With GFN1-xTB (tight binding), we obtain for ordered WS₀.₂₅Se₁.₇₅ (space group P3m1, no. 156) (+0.8% isotropic strain within the (0001) plane) (remark: doubtful) an effective mass of electrons of 0.65 mₑ.

Calculations on ordered Ge₀.₅Si₂.₅N₄ (space group I4̄, no. 82) with GFN1-xTB (tight binding) yield an effective mass of electrons of 0.93 mₑ.

With PBE, we obtain for HfO₄Sn (space group P4̄m2, no. 115) an effective mass of electrons of 0.28 mₑ.

Calculations on CdV2O6 (space group C2/m) with PBEsol+U (remark: doubtful) yield an effective mass of electrons of 3.62 mₑ.

With PBE, we obtain for GeHfO₄ (space group P2₁, no. 4) an effective mass of electrons of 0.69 mₑ.

Calculations on BGaNP (space group P6̄m2, no. 187) (-1% isotropic strain within the (0001) plane) with PBE+D3(BJ) yield an effective mass of electrons of 0.21 mₑ.

With PBEsol, we obtain for In₃O₆Sc (space group R32, no. 155) an effective mass of electrons of 0.25 mₑ.

Calculations on AlN₃Sc₂ (space group C2/m, no. 12) with r2SCAN (remark: doubtful) yield an effective mass of electrons of 0.33 mₑ.

With r2SCAN, we obtain for ordered LuTa₀.₅Nb₀.₅O₄ (space group Immm, no. 71) (+1.2% [001] uniaxial strain) (remark: doubtful) an effective mass of electrons of 1.06 mₑ.

With PBEsol+D3(BJ), we obtain for Ga₂InP₃ (space group P3m1, no. 156) (+1% isotropic strain within the (0001) plane) an effective mass of electrons of 0.09 mₑ.

Calculations on K2SbNbO6 (space group Pmm2) with LAK yield an effective mass of electrons of 0.27 mₑ.

With LDA+U, we obtain for CuH₂KTe₂ (space group Pm, no. 6) (keeping the KNaH₂Te₂ lattice) an effective mass of electrons of 0.29 mₑ.

Calculations on Ba3SrZr2O8 (space group Amm2) (+3% uniaxial strain along [001], other dimensions held) with r2SCAN (remark: doubtful) yield an effective mass of electrons of 0.56 mₑ.

Calculations on ordered Mg₀.₅Zn₀.₅O (space group P3m1, no. 156) (-0.75% [0001] uniaxial strain) with PBEsol yield an effective mass of electrons of 0.26 mₑ.

With PBEsol, we obtain for alpha-Ga2O3 (space group R-3c) (+2% uniaxial strain along [0001], other dimensions held) an effective mass of electrons of 0.22 mₑ. Experiment gives Ga2O3 (alpha (corundum, rhombohedral), R-3c) an electron mass of 0.316 m_e (film, along c, infrared ellipsometry).

With LDA, we obtain for AlKMo₂O₈ (space group P3̄m1, no. 164) (-1.2% isotropic strain within the (0001) plane) (remark: doubtful) an effective mass of electrons of 3.32 mₑ.

With PBE+D3(BJ), we obtain for VCl2 (space group C2/m) (-1% biaxial strain in the (001) plane) (remark: doubtful) an effective mass of electrons of 1.69 mₑ.

With mBJ, we obtain for HNaO (space group R3m, no. 160) an effective mass of electrons of 0.60 mₑ.

Calculations on ordered Ba₀.₅Ca₀.₅ZrO₃ (space group I4̄2m, no. 121) with PBEsol yield an effective mass of electrons of 0.99 mₑ.

With revPBE, we obtain for ordered Sn₀.₁₂₅Si₀.₈₇₅C (space group Pm, no. 6) (+1.5% isotropic strain within the (001) plane) (remark: doubtful) an effective mass of electrons of 0.37 mₑ.

With r2SCAN, we obtain for VFeSb (space group F-43m) (remark: doubtful: a missing or small moment may come from starting with too little spin, or none) an effective mass of electrons of 0.56 mₑ.

With r2SCAN, we obtain for ordered In₀.₂Al₀.₈P₀.₅Sb₀.₅ (space group Cm, no. 8) (+4.5% [010] uniaxial strain, lateral dimensions fixed) an effective mass of electrons of 0.43 mₑ.

With vdW-DF-cx, we obtain for ordered MgSn₀.₅Si₀.₅O₃ (space group Cm, no. 8) (keeping the Mg₂SiGeO₆ lattice) an effective mass of electrons of 0.37 mₑ.

With PBE+D3(BJ), we obtain for ordered W₀.₅Mo₀.₅S₀.₅Se₁.₅ (space group Pmn2₁, no. 31) (-0.5% isotropic strain within the (010) plane) (remark: doubtful) an effective mass of electrons of 0.49 mₑ.

Calculations on ordered AlP₀.₂As₀.₄Sb₀.₄ (space group R3m, no. 160) with LDA yield an effective mass of electrons of 0.35 mₑ.

Calculations on BiSSbTe₂ (space group R3m, no. 160) (+2% equibiaxial strain in (0001), other strain components zero) with LDA (remark: doubtful: the gap is so narrow that the bands may be inverted) yield an effective mass of electrons of 0.12 mₑ.

Calculations on C₅Si₃Ti₂ (space group R3m, no. 160) (+1.6% [11̄00] uniaxial strain, lateral dimensions fixed) with r2SCAN (remark: doubtful) yield an effective mass of electrons of 0.76 mₑ.

Calculations on BiNbO₄ (space group Cmmm, no. 65) with PBEsol yield an effective mass of electrons of 0.52 mₑ.

Calculations on cubic Br₆K₂Sn (space group Fm3̄m, no. 225) with r2SCAN yield an effective mass of electrons of 0.34 mₑ.

Calculations on AlInO₃ (space group R32, no. 155) with PBE yield an effective mass of electrons of 0.26 mₑ.

Calculations on Li2KInF6 (space group Fm-3m) with r2SCAN yield an effective mass of electrons of 0.67 mₑ.

Calculations on O₉Sr₃Ti₂Zr (space group P4/mmm, no. 123) (+2% equibiaxial strain in (110), other strain components zero) with r2SCAN yield an effective mass of electrons of 0.71 mₑ.